[B3PW91] LuYLa2O4Te2 in Amm2, #38: volume = 20.6 Å³/atom
[r2SCAN+D3(BJ)-ATM+SOC] In2GeTe in I-42d, #122: volume = 32.3 Å³/atom
[PET-OMat-S (machine-learned potential)] Fe3GaAl in R-3m: volume = 13.5 Å³/atom
[BEEF-vdW] monoclinic tantalum ditelluride in C2/m, #12: volume = 28.0 Å³/atom; vs measured: volume 26.32 Å³/atom (diffraction)